Calculated properties

[r²SCAN] SrGe2 (P6/mmm): mass per unit volume = 5.026 g/cm^3, average nearest-neighbour interatomic distance = 2.847 Å, lattice parameter along the a axis = 4.440 Å, cell parameter along the c axis = 4.507 Å, average of the 3 shortest interatomic distances from the Ge site = 2.563 Å
[GGA-PBE] antiperovskite InNi3N: density of electronic states g(E) within roughly 0.2 eV on either side of the Fermi level = 0.358 states/eV per atom
[GGA-PBEsol] InNaSe2 (No. 166), (0001)-plane biaxial strain: -3.6%: lattice parameter along the a axis = 3.826 Å, cell parameter along the c axis = 21.40 Å, mass per unit volume = 5.430 g/cm^3, average nearest-neighbour interatomic distance = 2.782 Å, shortest Na nearest-neighbour distance = 2.965 Å, longest Na–neighbour distance in the first coordination sphere = 2.965 Å [expt.: unstrained InNaSe2 (R-3m): a = 3.972, c = 20.89 Å (powder, X-ray diffraction)]
[HSE06@PBE] vacancy-ordered double perovskite PbCs2Cl6 (No. 225): calculated E_gap = 2.57 eV
[GGA-PBEsol] Sr4H4Br3Cl (I4mm): longitudinal sound velocity vl (polycrystalline) = 4.029 km/s, transverse elastic wave velocity in the polycrystal = 2.312 km/s, elastic-constant Debye temperature TD = 279.7 K
[PBE+D3(BJ)] antifluorite K2Se (No. 225), lattice fixed to that of K2S: electron effective mass m* = 0.32 m0
[GGA-PBEsol] SnMgN2 (No. 166): isotropically averaged refractive index n(λ → ∞) = 2.581, signed birefringence (nε − nω) = -0.202
[PET-OMAD-S (machine-learned potential)] ScB2C2 (No. 127): formation enthalpy = -0.42 eV/atom
[MACE-MPA-0 (machine-learned potential)] NiNb3 (No. 221): volume = 16.4 Å^3/atom
[GW (G0W0 from PBE)] rock-salt BaS (Fm-3m), +1% biaxial strain in the (001) plane: calculated min. direct gap = 3.656 eV [expt.: unstrained BaS (NaCl type, Fm-3m): smallest direct gap = 3.94 eV (single crystal, 2 K, direct gap at X point)]
[r²SCAN] AuHf2 (No. 139), (001) in-plane biaxial strain of +2.4%, no out-of-plane cell relaxation: calculated E_gap = 0.00 eV
[GGA-PBEsol] D022 Pd3Nb: density of electronic states g(E) within roughly 0.2 eV on either side of the Fermi level = 0.464 states/eV per atom, average vF = 4.587 10⁵ m/s, orientationally averaged unscreened plasma frequency = 4.492 eV, free-carrier plasma energy in the ab plane = 4.838 eV, intraband plasma frequency ωp (E ∥ c) = 3.703 eV, orientation-averaged ρλ product = 13.05 10⁻¹⁶ Ω m²
[AM05] TaAgPtRu (No. 216) (remark: doubtful): density of electronic states g(E) within roughly 0.2 eV on either side of the Fermi level = 0.197 states/eV per atom
[GGA-PBE] ordered KI0.25Cl0.75 (No. 221): incompressibility = 14 GPa
[r²SCAN] CuAgIrRu (No. 156): stiffness matrix element C13 = 114.6 GPa, stiffness matrix element C33 = 305.0 GPa, stiffness matrix element C44 = 46.17 GPa, orientationally averaged unscreened plasma frequency = 6.291 eV, free-carrier plasma energy in the ab plane = 6.837 eV, intraband plasma frequency ωp (E ∥ c) = 5.025 eV
[rSCAN] InBN2 (No. 115): calculated E_gap = 1.14 eV
[GGA-PBEsol] rock salt CaSe, (001)-plane biaxial strain: +2.4%: incompressibility = 44 GPa [expt.: unstrained CaSe (Fm-3m): bulk modulus = 51 GPa]
[r²SCAN] TaBe2 (Fd-3m): density of electronic states g(E) within roughly 0.2 eV on either side of the Fermi level = 0.522 states/eV per atom, orientationally averaged unscreened plasma frequency = 3.472 eV, orientation-averaged ρλ product = 16.52 10⁻¹⁶ Ω m²
[LDA] fluorite CaF2, pressurized to 20 GPa: calculated E_gap = 8.03 eV [expt.: CaF2 (Fm-3m) at ambient pressure: band gap = 11.8 eV]
[PET-MAD-S 1.6 (machine-learned potential)] B4 ZnO, (0001)-plane biaxial strain: -2.25%: strain energy = 8.516 meV/atom, average in-plane stress (tensile positive) = -5.163 GPa
[AM05] CrV3 (No. 225): volume = 12.4 Å^3/atom
[MACE-MPA-0 (machine-learned potential)] CuWTa2 (No. 123): volume = 16.2 Å^3/atom
[r²SCAN] TaZrC2 (P4/mmm): phonon-limited basal-plane resistivity at 300 K = 22.69 uOhm cm, e-ph resistivity at 300 K (I ∥ c) = 17.20 uOhm cm, λ = 0.705, electron mean free path λ (300 K) = 5.374 nm
[GGA-PBE] rutile SnO2 (No. 136): volume = 12.7 Å^3/atom [expt.: volume = 11.97 Å³/atom (diffraction)]